Simulation summary

According to r²SCAN, a (10$\bar{1}$1) slab of MgCrO$_{3}$ (R$\bar{3}$, rhombohedral) (8.2 Å slab) has a surface energy of 1.38 J m⁻².
According to PET-OMat-S+D3(BJ) (machine-learned potential), a neutral H interstitial in In5GaN6 (P2) (24-atom cell, from the pure elements) has an energy of formation of 0.64 eV.
According to PET-OMat-S (machine-learned potential), ordered TiNi$_{6}$Al$_{0.5}$Ga$_{0.5}$ (I4/mmm, tetragonal) has a volume of 11.5 Å3/atom.
According to HSE06, a (10$\bar{1}$0) slab of HfAgZn (P$\bar{6}$2m, hexagonal) (6.7 Å slab) has a work function φ of 4.32 eV.
At the optB88-vdW level, the $\mathrm{Te_{Br}}$ defect in CuAs$_{7}$PS$_{7}$Br (P2$_{1}$/c, monoclinic) (1 out of 4) (remark: doubtful: it includes the strain energy of another functional's geometry) shows a substitution energy E$_{sub}$ of 2.15 eV.
At the r²SCAN level, a (100) slab of Ru$_{5}$Ir$_{4}$ (I4/mmm, tetragonal) (12.1 Å slab) shows a mean nearest-neighbour distance of 2.598 Å, a slab thickness d between the centres of the outermost atoms of 10.55 Å and a shortest interatomic distance of 2.534 Å.
According to PET-OMAD-S (machine-learned potential), Mg3CdZnS3Se2 (Cm) has a volume of 23.6 Å3/atom.
At the r2SCAN+rVV10 level, a neutral O vacancy in Lu2O2S (P-3m1) (30-atom cell) shows a computed widest DOS gap near the Fermi level E$_{F}$ of 1.825 eV and a computed electronic gap between occupied and empty levels of 1.344 eV. Experiment gives undoped Lu2O2S (P-3m1) a band gap of 4.48 eV (powder, diffuse reflectance).